PBE0-D3(BJ)//ωB97X-D3(BJ) gives gaseous WHF4⁻ (triplet, anion of: tetrafluorohydridotungsten) (remark: the singlet is spin-contaminated, so the true gap is probably about twice this) a S–T gap E_singlet − E_triplet (without ZPVE) of 0.40 eV.
harmonic transition-state theory on RPBE//rev-vdW-DF2 gives SiN(CH3)2(ads) → N(CH3)2(ads) + Si(ads) on Si-terminated Mo5Si3(110) a base-10 logarithm of the forward reaction rate constant in s⁻¹ at 200 °C of -4.1, a base-10 logarithm of the forward reaction rate constant in s⁻¹ at 300 °C of -1.3, a base-10 logarithm of the forward reaction rate constant in s⁻¹ at 400 °C of 0.6 and a log10 of the reverse rate coefficient in s⁻¹ per surface site at 300 °C, for unit coverages of the reacting species of 3.2.
B2GP-PLYP-D3(BJ)//ωB97X-D3(BJ) gives gaseous norbornadiene (name: bicyclo[2.2.1]hepta-2,5-diene) an IP_vert of 8.54 eV and an adiabatic ionization energy of 8.12 eV.
r2SCAN+rVV10//rev-vdW-DF2 predicts that the reaction Ir(CH2CHCH2)2* → Ir(CH2CHCH2)(CH2CCH2)* + H* on Si-terminated IrSi(011) (axes b < a < c) (remark: the same calculation in rev-vdW-DF2 missed its lab check) has a forward barrier Ea,fwd, referenced to the adsorbed reactant of 0.83 eV.
HSE06 on r2SCAN geometries predicts that an H atom (neighbours In at 1.87 Å (which has 5 O), In at 1.99 Å (5 O), In at 2.43 Å (5 O); nearest O at 2.40 and 2.42 Å) at interstitial H (charge -1; as H on metal; nearest metals In at 1.9 Å, In at 2.0 Å, In at 2.4 Å, Ga at 2.7 Å and Ga at 3.2 Å) in amorphous In-Ga oxide (In:Ga = 2:1) (remark: such values missed their lab check, which had only other elements; a learned potential made the glass; usually not the lowest form at this charge) has a ²H quadrupole coupling constant C_Q of 0.045 MHz and a ηQ of 0.43.
ωB97M-V//ωB97X-D3(BJ) gives the gas-phase dissociation SnMe(vinyl)⁻ → Sn(vinyl) + CH3⁻ (remark: not checked against measurements) an energy change on dissociation at 0 K of 3.20 eV.
HSE06 on r2SCAN+rVV10 geometries predicts that zinc blende GaN with In on 8.33% of the cation sites (stress-free, one quasi-random Ga44In4N48 cell) (remark: not checked against measurements) has a valence band edge relative to the wurtzite VBM, with levels aligned at the anions of 0.01 eV and a lowest unoccupied level relative to that of the wurtzite phase, aligned at the anions of -0.19 eV.
RPBE//rev-vdW-DF2 gives SiH3 adsorbed on Mo(110) already carrying 2.9 (CH3)3CN adsorbates per square nanometre (1.75 nm² cell) (remark: the same calculation in rev-vdW-DF2 missed its lab check on clean surfaces; an adsorbed state may be short-lived; the clean surface's cell may differ in width) an adsorption energy relative to that on the clean surface (positive = destabilized) of 0.55 eV.
HSE06 hybrid DFT gives a Si dangling bond (backed by two Ge and one Si) with As in place of the Si near the interface of HfO2/SiO2 on Si0.75Ge0.25(001) strained to Si (0.6 Å into the Si0.75Ge0.25 from interface 4, the lower (001) face of Si0.75Ge0.25 against SiO2) (remark: one site in one model) a spin-only total magnetic moment of the supercell, charge state 0 of 0.00 μB, a distance from the As atom to its nearest bonded neighbor, Si, in the 0 charge state of 2.44 Å and an IAO-based partial atomic charge on As at total charge 0 of -0.16 e.
r2SCAN meta-GGA gives CsCl-type LuPd (Pm-3m) (remark: not checked against measurements) a ballistic conductance per unit area across the (001) plane of 0.797 ×10¹⁵ S/m², a ballistic conductance per unit area across the (110) plane of 0.899 ×10¹⁵ S/m², a ballistic conductance per unit area across the (111) plane of 0.940 ×10¹⁵ S/m² and an average Sharvin conductance per unit area over all plane orientations of 0.892 ×10¹⁵ S/m².
PBEsol on HSE06 geometries predicts that Cr_Ga in monoclinic Ga2O3 (charge 0, spin 3/2, on the Ga site with 6 O at a mean 2.00 Å, about Cs symmetry, nucleus: Ga with 6 O at 1.94 to 2.08 Å, 3.08 Å from the atom with the most spin, mean of 2 alike) (remark: the isotropic part lacks core polarization) has an A_iso(⁶⁹Ga) of 27.6 MHz and a ⁶⁹Ga anisotropic hyperfine parameter b (A∥ = a + 2b) of 0.90 MHz.
r2SCAN ΔSCF on r2SCAN+rVV10 geometries predicts that a Si atom (in ClSi; bonded to Cl, and to Ni and 2 Si of the surface) of reacted SiCl2 (split into ClSi (on Ni and Si) and Cl (on Si)) on clean NiSi(010) slab (Miller indices referred to the Pnma cell with b shortest) (coverage 0.89 per nm²) (remark: not checked against measurements; the thin slab distorts; the surface is metastable, as it has a lower form; other products may be lower) has a silicon 2p3/2 core-electron binding energy shift (ΔCEBE) from Si bonded to 2 Cl in gaseous SiCl2, after addition of the work function of the surface without adsorbate of -4.76 eV, an initial-state Si 2p3/2 CLS vs Si bonded to 2 Cl in SiCl2(g), after adding Φ of the adsorbate-free surface of -0.84 eV and a final-state (FS) term of the Si 2p3/2 CLS (ref. Si bound to 2 Cl in SiCl2 gas, adsorbate-free surface WF added) of -3.92 eV.
r2SCAN meta-GGA gives Co diffusion along the bcc Nb Σ5[001](210) STGB (remark: this method missed its lab check) an activation energy for diffusion along [001] (including any defect formation energy) of 1.22 eV.
r2SCAN-D4//ωB97X-D3(BJ) predicts that the gas-phase dissociative electron attachment e⁻ + SnMeF2 → SnF2 + CH3⁻ (remark: not checked against measurements) has a thermochemical threshold at 0 K of 0.88 eV.
DFT (PBEsol) predicts that C54 TiGe2 (Fddd) (with a the shortest axis and c the longest) has a unit cell dimension a of 4.9954 Å, a unit-cell edge length b of 8.5295 Å and a unit cell dimension c of 8.7288 Å. Experiment gives it a = 8.618, b = 5.037, c = 8.796 Å (powder XRD, on the paper's own axes).
RPBE//rev-vdW-DF2 gives the dissociation of adsorbed SiHI into adsorbed SiI and adsorbed H on the Si-terminated (021) surface of C49-TiSi2 (indexed with a < c < b) a forward barrier Ea,fwd, referenced to the adsorbed reactant of 0.29 eV.
HISS gives H at an interstitial site in amorphous In-Ga-Zn oxide (In:Ga:Zn = 1:1:2 at. ratio) (162-atom sample no. 6) (remark: a learned potential made the glass; the activation energy is too high, to judge by measurements) a long-range Em from the lowest-energy site in the +1 charge state of 1.36 eV.
r2SCAN ΔSCF gives the mean line of the regular O atoms 3 to 5.5 Å from the metal in the monoclinic HfO2(001) in a stack of monoclinic HfO2(001) between Ti3AlC(001) electrodes (remark: one small model of the interface; the oxide's binding energies are probably too high) an O 1s core-electron binding energy (CEBE) from the Fermi level, with one-line calibration to experiment of 531.75 eV.
r2SCAN-D4//ωB97X-D3(BJ) gives the process e⁻ + P(OH)3 → P(OH)2 + OH⁻ (dissociative attachment, gas phase) (remark: not checked against measurements) a thermochemical threshold at 0 K of 2.70 eV.
HSE06 on r2SCAN geometries predicts that an O atom (bonded to 1 In, 1 Ga and 1 Zn at 1.83 to 2.08 Å) in amorphous InGaZnO4 (cooled at 3 K/ps) (defect-free, quenched sample 7) (remark: such values missed their lab check; a learned potential made the glass) has a C_Q(¹⁷O) of 6.01 MHz.
HSE06 (partly with r2SCAN force constants) + T-matrix and Boltzmann transport gives As_Zn in B4 ZnO (charge +1, no free-carrier scattering, 1e20 defects/cm³) (remark: the same calculation in r2SCAN missed its lab check on dopants that give free carriers; the defect's scattering is probably a little low) a mean defect scattering rate of 1.5 THz phonons of 28 ns⁻¹, a mean defect scattering rate of 2 THz phonons of 120 ns⁻¹, a mean defect scattering rate of 3 THz phonons of 73 ns⁻¹ and a mean defect scattering rate of 4 THz phonons of 78 ns⁻¹.
r2SCAN+rVV10 predicts that an O atom (in Cl2MoO2; bonded to Mo, and to Al and 2 Ru of the surface) of reacted MoO2Cl2 (split into Cl2MoO (on Al and Ru) and O (on Al and Ru)) on clean RuAl(110) surface (coverage 1.00 per nm²) (remark: other products may be lower) has a bond distance R(O–Mo) of 2.21 Å, a distance from adsorbate O to the bonded surface Al atom of 1.80 Å, a minimum adsorbate–substrate bond length d(O–Ru) of 2.08 Å, a d_max(O–Ru) to the surface of 2.23 Å and a height h above the top non-H atom of the adsorbate-free slab of 1.2 Å.
harmonic transition-state theory on RPBE//rev-vdW-DF2 predicts that CH(ad) + O(ad) → C(ad) + OH(ad) on (111)-oriented Cu has a log10 of the site-normalized forward rate constant in s⁻¹ at unit coverages, 200 °C of -3.9, a log10 of the site-normalized forward rate constant in s⁻¹ at unit coverages, 300 °C of -0.9, a log10 of the site-normalized forward rate constant in s⁻¹ at unit coverages, 400 °C of 1.2 and a log10 of the reverse rate coefficient in s⁻¹ per surface site at 300 °C, for unit coverages of the reacting species of 5.6.
r2SCAN-D4/SMD//B3LYP-D4 with no outer waters gives the aqueous conversion of [MoO(O2)3]²⁻ (roughly pentagonal bipyramidal, singlet, ligand bound by 6 O) to [MoO(HO2)(O2)2(OH)]²⁻ (pentagonal bipyramidal, singlet, ligand bound by 5 O, protonated at O) (balanced by liquid water; ligand, in any protonation state: peroxide) (remark: not checked against measurements) a change in standard Gibbs free energy at 25 °C of 22.4 kJ/mol.